Task: estimate the r2SCAN meta-GGA result for Ge3Si3C4 (space group R3m).
Answer: density of states within about 0.2 eV of the Fermi energy 0.216 states/eV per atom

Task: estimate the PET-MAD-S 1.6+D3(BJ) (machine-learned potential) result for AlB4N5 (space group I-4m2) (-0.5% biaxial strain in the (100) plane).
Answer: V/N 7 A^3/atom

Task: estimate the MACE-MPA-0 (machine-learned potential) result for Ru$_3$Ir$_3$W$_2$ (space group P$\bar{3}$m1).
Answer: E$_f$ -0.2 eV atom⁻¹

Q: What does MS2 give for indium oxide (In$_2$O$_3$) (space group C2/m) (under an applied pressure of 5 GPa)?
A: The hole effective mass (harmonic mean over directions) is 1.191 m_e.

Task: estimate the WC result for MnPb$_4$Se$_2$Te$_3$ (space group I4mm) (remark: not the ground state).
Answer: largest on-site spin moment 4.599 Bohr magnetons

Task: estimate the DFT (PBEsol) result for PbInRh$_4$La$_4$ (space group C2/m).
Answer: V/N 23 A^3/atom

Task: estimate the MACE-MPA-0 (machine-learned potential) result for vanadium monoselenide (VSe) (space group Cmcm) (uniaxial strain ε = +1.5% along [010]) (remark: doubtful: it relaxed to a cell whose proportions differ from the given one's by over 8%).
Answer: V/N 18 A^3/atom
As measured, unstrained VSe (P63/mmc) has a volume of 16.59 Å³/atom (diffraction).

Q: What does PBEsol+DMFT give for ordered Hf$_{0.5}$Zr$_{0.5}$Cr$_2$ (space group P$\bar{3}$m1)?
A: The largest lasting magnetic moment of any d shell in the paramagnetic regime is 0.260 Bohr magnetons, the maximum equal-time d-shell moment is 2.077 Bohr magnetons and the quasiparticle mass enhancement 1/Z is 1.294.

Q: What does DFT (PBEsol) give for GaAg$_2$Au$_2$ (space group P4/mbm)?
A: The calculated band gap is 0.0 eV.

Q: What does DFT (PBEsol) give for PdTi$_2$ZrSi$_4$ (space group Pm) (biaxial ε$_∥$ = +2.4%, (010) plane)?
A: The calculated band gap is 0.0 eV.

Q: What does OFR2 give for V2B (space group I4/mcm) (at 5 GPa)?
A: The V/N is 10 A^3/atom.

Q: What does SevenNet-l3i5 (machine-learned potential) give for TiCu2Al (space group P4/mmm) (P4/mmm order with 33% unlike pairs)?
A: The V/N is 14 A^3/atom.
Experiment gives TiCu2Al (Fm-3m) a volume of 13.66 Å³/atom (diffraction).

Q: What does HSE06 hybrid DFT give for Fe$_6$Mn (space group C2/m) (remark: not the ground state)?
A: The magnetic moment per atom is 2.9 Bohr magnetons per atom.

Q: What does r2SCAN meta-GGA give for MnNi2 (space group C2/m)?
A: The density of states within about 0.2 eV of the Fermi energy is 0.583 states/eV per atom, the electron spin polarization in an energy window around E$_F$ is -49.44 % and the largest on-site spin moment is 3.558 Bohr magnetons.

Q: What does r2SCAN meta-GGA give for InSn$_2$AgTe$_4$ (space group Imma) (Imma chemical order, 62% hetero-pairs)?
A: The mass density is 6.792 g cm⁻³, the average nearest-neighbour interatomic distance is 3.073 Å, the lattice parameter a is 8.771 Å, the b-axis lattice constant is 12.34 Å and the c is 8.771 Å.

Q: What does DFT-LDA give for V2Sn3Se10 (space group P-3m1) (at 2 GPa)?
A: The magnetic moment per atom is 0.2 Bohr magnetons per atom.